DFT results

[DFT (r2SCAN)] scheelite-type NaTcO4 (I41/a): calculated band gap = 3.16 eV
[DFT (r2SCAN)] Ge1 La1 Sn1 (Cmcm), (0 2 1)-oriented surface: work function = 3.65 eV
[DFT (r2SCAN)] Co7 Ge1 (Pmm2), Cl interstitial (Cl_{i}): volume that one added Cl atom takes up = 24.6 Å³, change of the cell's net moment with one Cl atom added = 0.45 μB
[DFT (r2SCAN)] Ga1 Ni2 O6 Sb1 (R3): density = 6.56 g/cm³, energy above competing phases = 33 meV/atom, cohesive energy = 4.71 eV/atom
[DFT (PBEsol)] Mn1 Ta2 V3 (R-3m), (10-11)-oriented surface, NSP calculation: surface energy = 3.41 J/m2
[DFT (r2SCAN)] C4 O3 Ti8 (R-3m): volume = 10.6 Å³/atom
[DFT (r2SCAN)] Al1 Cl8 W1 (Cmcm), (1 1 1)-oriented surface: ionization energy = 6.34 eV
[DFT (r2SCAN)] Ca6 Mo1 O8 (Fm-3m), (3 1 1)-oriented surface: surface energy = 1.27 J/m2
[DFT (r2SCAN)] B1 Ba1 Cu1 La1 O5 (P4bm): volume = 13.0 Å³/atom; vs expt.: volume = 12.96 Å³/atom (diffraction)
[DFT (r2SCAN)] B3 Ca4 Li1 N6 (Im-3m), (1 1 0)-oriented surface: surface energy = 1.37 J/m2
[DFT (r2SCAN)] As2 Hg1 O6 (P-31m): density = 7.15 g/cm³, energy above competing phases = -60 meV/atom, cohesive energy = 3.69 eV/atom
[DFT (r2SCAN)] cubic HgTe (F-43m), (2 1 1)-oriented surface: surface energy = 0.19 J/m2